InN was studied in r2SCAN+rVV10, where its isotropic shear modulus μ (Hill approximation) equals 55.65 GPa, its E_Hill equals 147.8 GPa, its elastic constant C11 equals 224.5 GPa, its elastic constant C12 equals 114.2 GPa, its elastic constant C13 equals 94.84 GPa and its elastic constant C33 equals 231.3 GPa. When it is measured, the C12 is 104 GPa (wurtzite, 300 K). When InN (P63mc) is measured, the C11 is 225 GPa (film, grazing-incidence inelastic x-ray scattering), the C13 is 108 GPa (film, grazing-incidence inelastic x-ray scattering) and the C33 is 265 GPa (film, grazing-incidence inelastic x-ray scattering). Within MACE-MPA-0 (machine-learned potential), Hf2NbVO8 (Cmm2) is found to have an isotropic shear modulus μ (Hill approximation) of 83.95 GPa, an E_Hill of 219.5 GPa, a VRH Poisson's ratio of 0.308, an aggregate compressional wave velocity VP of 6.534 km s⁻¹, an aggregate shear-wave velocity VS of 3.445 km s⁻¹ and a ΘD (elastic) of 496.7 K. Within SevenNet-0 (machine-learned potential), Cd4SSeTe2 (Pm) is found to have an isotropic shear modulus μ (Hill approximation) of 10.03 GPa, an E_Hill of 27.59 GPa, a VRH Poisson's ratio of 0.375, an aggregate compressional wave velocity VP of 3.087 km s⁻¹, an aggregate shear-wave velocity VS of 1.379 km s⁻¹ and a ΘD (elastic) of 145.7 K. cubic PbHfO3 (at 5 GPa) was studied in revTPSS, where its isotropic shear modulus μ (Hill approximation) equals 98.15 GPa, its E_Hill equals 253.0 GPa, its elastic constant C11 equals 397.5 GPa, its elastic constant C12 equals 101.1 GPa and its elastic constant C44 equals 74.07 GPa.